{"compound": "trigonal Ga₄AlBAs₆", "space_group": "P3m1", "system": "+2% biaxial strain in (11-20), no Poisson relaxation", "method": "DFT (r2SCAN)", "remark": "doubtful: the gap is so narrow that the bands may be crossed or inverted", "computed bandgap energy [eV]": 0.12}
{"compound": "hexagonal W₃Co₂Al₃", "space_group": "P-62m", "system": "-2.4% (11-20) biaxial strain", "method": "hybrid DFT (HSE06)", "computed bandgap energy [eV]": 0.00}
{"compound": "orthorhombic BTe", "space_group": "Fmm2", "system": "strained +3.38% in shear between [010] and [100]", "method": "hybrid DFT (HSE06)", "computed bandgap energy [eV]": 1.98}
{"compound": "monoclinic MgAgAlSe₃", "space_group": "Cm", "system": "-3% strain along [010], no Poisson relaxation", "method": "GW (G0W0 from HSE06)", "computed bandgap energy [eV]": 2.45}
{"compound": "monoclinic C₄H₈N₂OS", "space_group": "P2₁/c", "system": "at 4 GPa", "method": "HSE06+D3(BJ)", "computed bandgap energy [eV]": 3.87}
{"compound": "CaIn2Te4", "space_group": "I422", "system": "-1.5% biaxial strain in the (001) plane", "method": "WC", "computed bandgap energy [eV]": 0.68}
{"compound": "monoclinic Cd₃Zn₄SSe₆", "space_group": "Cm", "system": "+1.5% [010] uniaxial strain", "method": "BLYP", "computed bandgap energy [eV]": 1.00}
{"compound": "rhombohedral LaH₂Br", "space_group": "R-3m", "system": "strained +1.5% in shear between [11-20] and [0001]", "method": "HSE06+D3", "computed bandgap energy [eV]": 3.19}
{"compound": "cubic Ni₂CuZn", "space_group": "Fm-3m", "system": "in the unit cell of Ni₂CuSn", "method": "DFT (LDA)", "computed bandgap energy [eV]": 0.00}
{"compound": "orthorhombic MgCd₂Hg₂Te₅", "space_group": "Imm2", "system": "+3% (001) biaxial strain", "method": "DFT (r2SCAN)", "computed bandgap energy [eV]": 0.53}
{"compound": "Cs2NaLi2Br5", "space_group": "P1", "system": "+3% uniaxial strain along [100], other dimensions held", "method": "HSE12", "computed bandgap energy [eV]": 5.74}
{"compound": "hexagonal HfRuGe", "space_group": "P-6m2", "method": "PBEsol+DMFT", "computed bandgap energy [eV]": 0.00}
{"compound": "cubic LiZrCoSi", "space_group": "F-43m", "system": "in the unit cell of LiZrIrSi", "method": "HSEsol", "computed bandgap energy [eV]": 1.61}
{"compound": "Pd2Pt2Si", "space_group": "Cmmm", "method": "LAK", "computed bandgap energy [eV]": 0.00}
{"compound": "orthorhombic CsGaTe₂", "space_group": "Ama2", "method": "DFT (r2SCAN)", "computed bandgap energy [eV]": 1.74}
{"compound": "4Hb-tantalum disulfide", "system": "+3% [1-100] uniaxial strain", "method": "HSE12", "computed bandgap energy [eV]": 0.00}
{"compound": "SrCaAu2In2", "space_group": "P-3m1", "method": "hybrid DFT (HSE06)", "computed bandgap energy [eV]": 0.00}
{"compound": "CO2", "space_group": "P42/mnm", "system": "at 4 GPa", "method": "HSE06+D3", "computed bandgap energy [eV]": 8.51}
{"compound": "tetragonal Ir₅GaAl₄", "space_group": "P4/mmm", "system": "strained +4.5% in shear between [110] and [001]", "method": "vdW-DF3-opt2", "computed bandgap energy [eV]": 0.00}
{"compound": "La3NbO7", "space_group": "Cmcm", "method": "DFT (r2SCAN)", "computed bandgap energy [eV]": 3.33, "experiment": "La3NbO7 (phase not stated): band gap = 3.9 eV (powder)"}
{"compound": "tetragonal CoPt₄", "space_group": "I4/mmm", "system": "AFM, alternating (110) planes", "method": "DFT (r2SCAN)", "computed bandgap energy [eV]": 0.00}
{"compound": "orthorhombic SeO₂Cl₂", "space_group": "Fdd2", "method": "rev-vdW-DF2", "computed bandgap energy [eV]": 1.94}
{"compound": "Fe6Pd5Ni", "space_group": "Immm", "method": "PBEsol+DMFT", "computed bandgap energy [eV]": 0.00}
{"compound": "hexagonal CsSrCO₃F", "space_group": "P-6m2", "system": "-2% (11-20) biaxial strain", "method": "hybrid DFT (HSE06)", "computed bandgap energy [eV]": 6.08}
{"compound": "tetragonal TaVIr₂", "space_group": "I4mm", "method": "v2-sregTM", "computed bandgap energy [eV]": 0.00}
{"compound": "rhombohedral In₃IrO₆", "space_group": "R-3", "method": "evGW0@r2SCAN", "computed bandgap energy [eV]": 0.99}
{"compound": "MgGeP2", "space_group": "Cm", "method": "mBEEF", "computed bandgap energy [eV]": 0.00, "experiment": "MgGeP2 (sphalerite, F-43m): band gap = 2.0 eV"}
{"compound": "cubic platinum pernitride", "space_group": "Pa-3", "method": "DFT-PBEsol", "computed bandgap energy [eV]": 1.64}
{"compound": "KTP-type RbTiPO₅", "method": "DD-r2SCANH", "computed bandgap energy [eV]": 6.01, "experiment": "optical gap = 3.44 eV (along a, polarized transmission)"}
{"compound": "tetragonal ZrSiS₄", "space_group": "I4₁/amd", "system": "at 4 GPa", "method": "evGW0@r2SCAN", "computed bandgap energy [eV]": 2.80}
{"compound": "rhombohedral Cd₇ZnSeTe₇", "space_group": "R3m", "system": "-2% (0001) biaxial strain", "method": "DFT-PBEsol", "computed bandgap energy [eV]": 0.31}
{"compound": "monoclinic C₂₂H₁₈B₂", "space_group": "P2₁/c", "method": "r2SCAN0", "computed bandgap energy [eV]": 3.67}